First-principles data

## Al2PSb [P-4m2], -2% uniaxial strain along [100]
DFT (PBE) results
calculated lowest direct bandgap: 0.503 eV

## zincblende AlAs [F-43m]
DFT-LDA results
calculated band gap Eg: 1.37 eV
measured: band gap = 2.16 eV

## marcasite-type RuAs2, pressure: 2 GPa
PET-OMat-S+D3(BJ) (machine-learned potential) results
volume: 16.4 Å³/atom
measured: RuAs2 (Pnnm) at ambient pressure: volume = 16.61 Å³/atom (diffraction)

## YPtAs [F-43m]
DFT (PBEsol) results
E_f: -1.14 eV per atom

## Pt2Al3 [P-3m1], (0001) plane strained biaxially by +3%, remaining dimensions unchanged
DFT (PBEsol) results
resistivity ρ at 300 K: 7.7 μΩ-cm

## Rb2PtTe2 [Immm]
DFT (PBEsol) results
remark: without LO-TO splitting
maximum zone-center phonon frequency (no LO-TO splitting): 184 1/cm

## ZrAl2 [P6/mmm]
DFT (PBEsol) results
remark: without LO-TO splitting
maximum zone-center phonon frequency (no LO-TO splitting): 409 1/cm

## Ga2AlN3 [I-4m2]
PET-OMAD-S (machine-learned potential) results
E_f: -0.90 eV per atom

## zincblende ZnTe, +3% uniaxial deformation along [111]
DFT (PBEsol) results
bulk modulus K: 47 GPa
measured: ZnTe (zinc blende (ZnTe-I), F-43m): bulk modulus = 50.6 GPa (powder, high-pressure XRD)

## TlInS2-II [R-3m]
r2SCAN meta-GGA results
remark: doubtful: it includes the strain energy of another functional's geometry
E_f: -0.71 eV per atom

## NaCl-type NaI
DFT (PBEsol) results
Hill shear modulus: 9.13 GPa
Young's modulus E in the Hill approximation: 23.25 GPa
elastic tensor component C11: 36.05 GPa
elastic tensor component C12: 7.62 GPa
elastic tensor component C44: 6.74 GPa
highest Γ-point phonon frequency of the simulation cell: 128.3 1/cm
measured: shear modulus = 8.5 GPa (cubic, polycrystal, 293 K), Young's modulus = 21.85 GPa (NaCl structure, polycrystal, 298 K, Voigt-Reuss-Hill average of single-crystal constants, from single-crystal elastic constants), C11 = 30.07 GPa (300 K), C12 = 8.8 GPa (NaCl structure, single crystal, 298 K, adiabatic, ultrasonic), C44 = 7.34 GPa (rocksalt)

## YNi2B2C [I4/mmm], -2% biaxial strain in the (001) plane
DFT (PBEsol) results
calculated band gap Eg: 0.00 eV
measured: unstrained YNi2B2C (I4/mmm): band gap = 0 eV (a metal, no gap)

## TaTiMo2 [Cmm2]
DFT (PBEsol) results
remark: without LO-TO splitting
maximum zone-center phonon frequency (no LO-TO splitting): 234 1/cm

## Ga2Ge [I4/mcm]
MACE-MPA-0 (machine-learned potential) results
Hill shear modulus: 6.67 GPa
Young's modulus E in the Hill approximation: 19.21 GPa
elastic tensor component C11: 60.96 GPa
elastic tensor component C12: 47.12 GPa
elastic tensor component C13: 50.39 GPa
elastic tensor component C33: 65.62 GPa

## Ru3Al [Immm]
r2SCAN meta-GGA results
density of states within about 0.2 eV of the Fermi energy: 0.888 states/eV per atom
Fermi velocity averaged over the Fermi surface: 3.311 10⁵ m/s
unscreened plasma energy averaged over polarisation directions: 5.188 eV
ρ × λ (directional average): 7.762 10⁻¹⁶ Ω m²

## YAg2Sn [Fm-3m]
PET-OMAD-S (machine-learned potential) results
volume: 20.6 Å³/atom

## ZrSiO4 [I41/amd]
DFT (PBE) results
volume: 11.2 Å³/atom
measured: volume = 10.97 Å³/atom (diffraction)

## Rb2PdC2 [P-3m1], in the K2PdC2 lattice
DFT (PBEsol) results
calculated band gap Eg: 1.62 eV
measured: Rb2PdC2 (P-3m1): optical gap = 2.77 eV (at the absorption edge's inflection point, at an unstated temperature, by diffuse reflectance, on a powder)

## B1 ZrN, (001) in-plane biaxial strain of -3%
CHGNet 0.3.0 (machine-learned potential) results
volume: 12.0 Å³/atom
measured: unstrained ZrN (Fm-3m): volume = 11.99 Å³/atom (diffraction)

## SiGe [P-6m2], +1.2% biaxial strain in the (0001) plane
DFT (PBE) results
calculated band gap Eg: 0.21 eV
measured: Si0.5Ge0.5 (alloy, amorphous): optical gap = 1.45 eV (film, hydrogenated a-Si,Ge:H, about 50 at.% Ge, glow discharge, Tauc plot)

## wurtzite ZnSe [P63mc]
MACE-MPA-0 (machine-learned potential) results
volume: 23.8 Å³/atom
measured: volume = 22.39 Å³/atom (diffraction)

## ordered ZnSe0.5Te0.5 [P-4m2], (001) in-plane biaxial strain of -1.2%
DFT (PBE) results
calculated band gap Eg: 0.88 eV
measured: unstrained ZnSe0.5Te0.5 (alloy, F-43m): band gap = 2.12 eV

## Zn2STe [P-4m2]
DFT (PBEsol) results
crystal density: 5.165 g cm⁻³
⟨dNN⟩: 2.427 Å
unit-cell parameter a: 4.053 Å
lattice parameter c: 5.684 Å
mean distance d_avg of the 4 nearest atoms from the Zn site: 2.480 Å

## HfWC [P3m1]
DFT-LDA results
density of states within about 0.2 eV of the Fermi energy: 0.376 states/eV per atom
Fermi velocity averaged over the Fermi surface: 2.248 10⁵ m/s
unscreened plasma energy averaged over polarisation directions: 1.602 eV
ωp (basal plane): 1.562 eV
c-axis unscreened plasma energy: 1.679 eV
ρ × λ (directional average): 48.38 10⁻¹⁶ Ω m²